Computed values

formula & space group & system & observed & theory & average volume per atom [Å3/atom] \\
\hline
lutetium copper tin sulfide (LuCuSnS₃) & P2₁/m, No. 11 & - & - & PBEsol & 20.0 \\
scandium molybdenum tungsten nitride (Sc₄MoWN₈) & F222, No. 22 & - & - & r²SCAN & 12.9 \\
Cd₂Zn₂S₃Te & R3m, No. 160 & -2% biaxial strain in the (0001) plane & - & HISS+SOC & 23.6 \\
titanium carbide (Ti₃C₂) & P-3m1, No. 164 & - & - & r²SCAN & 12.1 \\
calcium strontium hafnium oxide (Ca₂SrHf₂O₇) & I4/mmm, No. 139 & - & - & r²SCAN & 14.1 \\
Co2FeAl & Fm-3m & -0.75% uniaxial strain along [111] & - & r²SCAN & 11.3 \\
B1 AlN & - & +0.8% uniaxial strain along [111] & unstrained AlN (P63mc): volume 10.43 Å³/atom (diffraction) & r²SCAN & 8.3 \\
WV2Si6 & C222 & - & - & PBEsol & 12.8 \\
Ta-V-Mo compound TaVMo₂ & Cmmm, No. 65 & - & - & HISS & 15.4 \\
In₆GaP₄As₃ & R3m, No. 160 & - & - & PBEsol & 25.8 \\
Cu5Si & P-62m & -1% uniaxial strain along [11-20] & - & mBEEF & 11.4 \\
MgCdSSe & P4/mmm, No. 123 & - & - & WC & 20.5 \\
MgZn₄STe₄ & I-4, No. 82 & - & - & PBEsol & 26.8 \\
zinc titanium oxide (ZnTiO₃) & Cmc2₁, No. 36 & - & - & optB86b-vdW & 10.7 \\
Fe2GaV & Fm-3m & - & - & r²SCAN+SOC & 11.4 \\
Ti-W-Ni-Pd compound Ti₆W₃Ni₂Pd & Immm, No. 71 & - & - & HSE06 & 14.8 \\
lanthanum palladium manganese germanide (LaPdMnGe₂) & I-4m2, No. 119 & - & - & r²SCAN+rVV10 & 19.3 \\
BeZnB & F-43m & - & - & HSE06 & 10.2 \\
FeGeN₂ & P6₃/mmc, No. 194 & - & - & r²SCAN & 10.2 \\
cadmium zinc selenide (CdZn₃Se₄) & P-4m2, No. 115 & +0.75% biaxial strain in the (110) plane & - & CHGNet 0.3.0 (machine-learned potential) & 25.2 \\
yttrium thallium bismuth sulfide (YTl₂BiS₄) & P2/m, No. 10 & - & - & PBEsol & 25.7 \\
InGa₂PSb₂ & P3m1, No. 156 & at 4 GPa & - & PET-OMat-S (machine-learned potential) & 26.9 \\
TlSe-type InGaTe₂ & I4/mcm, No. 140 & +2% biaxial strain in the (110) plane & - & HSE06 & 31.5 \\
LaPdAs & Cmcm & - & - & r²SCAN & 22.4 \\
Ag2CdSnSeS3 & Pm & - & - & r²SCAN & 25.7 \\
ThCr2Si2-type SrRh₂As₂ & - & +3.6% uniaxial strain along [001] & - & CHGNet 0.3.0 (machine-learned potential) & 20.6 \\
W-Ru-Ni compound WRu₂Ni & P4/mmm, No. 123 & - & - & PBEsol & 13.1 \\
zirconium gold indium nitride (Zr₄AuInN₂) & P-6m2, No. 187 & - & - & LDA & 16.3 \\
sodium yttrium indium oxide (Na₂YInO₄) & P2/m, No. 10 & - & - & optB86b-vdW & 13.2 \\
SrBiBS₄ & C2/m, No. 12 & -2.4% biaxial strain in the (100) plane & - & PBEsol & 21.5 \\
cobalt platinum silicide (CoPtSi₄) & P4/mmm, No. 123 & - & - & PBEsol & 14.1 \\
titanium oxide (Ti₆O) & P-31m, No. 162 & +2.4% uniaxial strain along [0001] & unstrained Ti6O (P-31m): volume 15.43 Å³/atom (diffraction) & GFN1-xTB (tight binding) & 15.9 \\